Simulation summary

Mg2CdZn2O5 (space group R3m) by MACE-MPA-0 (machine-learned potential) -> shear modulus (Hill average) 37.25 GPa, Young's modulus (Hill average) 100.2 GPa, elastic constant C11 166.9 GPa, elastic constant C12 76.12 GPa, elastic constant C13 70.07 GPa, elastic constant C33 211.2 GPa
beta-TeO3, -1.5% equibiaxial strain in (11-20) by r2SCAN0+SOC -> calculated band gap 4.25 eV [expt.: unstrained TeO3 (VF3-type rhombohedral (phase I, beta-TeO3), R-3c): band gap 3.25 eV (powder)]
hexagonal AlCo3Ge2 (space group P6/mmm) by r2SCAN -> formation energy -0.15 eV/atom
trigonal CdHfN2 (space group P3m1) by SCAN+rVV10 -> formation energy -1.04 eV/atom
orthorhombic HgGe2Sn2Te5 (space group Imm2) by PET-OMAD-S (machine-learned potential) -> volume 28.0 Å³/atom
cubic Lu4C3 (space group I-43d) by r2SCAN -> electron effective mass 0.19 m_e
rhombohedral In2Al3P2Sb3 (space group R3m) by AM05 (remark: doubtful: it includes the strain energy of another functional's geometry) -> formation energy -0.13 eV/atom
rhombohedral YGaN2 (space group R3m) by PET-OMat-S (machine-learned potential) -> elastic constant C44 14.55 GPa, Poisson's ratio (Hill average) 0.364, longitudinal speed of sound in a polycrystal 5.680 km/s, transverse speed of sound in a polycrystal 2.629 km/s, elastic Debye temperature 357.0 K
trigonal HfNb2TaN4 (space group P3m1), keeping the HfNb2VN4 lattice by r2SCAN -> resistivity from phonons at 300 K (in the basal plane) 20.64 μΩ cm, resistivity from phonons at 300 K (along c) 106.6 μΩ cm, electron-phonon coupling constant λ 0.257, electrons' mean free path at 300 K 10.88 nm
hexagonal CsAcS2 (space group P63/mmc) by LDA (VWN) -> electron effective mass 0.58 m_e
monoclinic Rb4AuI2Cl (space group P2/m) by MGGAC (remark: doubtful) -> hole mass (harmonic mean over directions) 2.301 m_e
orthorhombic CaLuGaSi (space group Amm2) by PET-MAD-S 1.6 (machine-learned potential) -> bulk modulus 62 GPa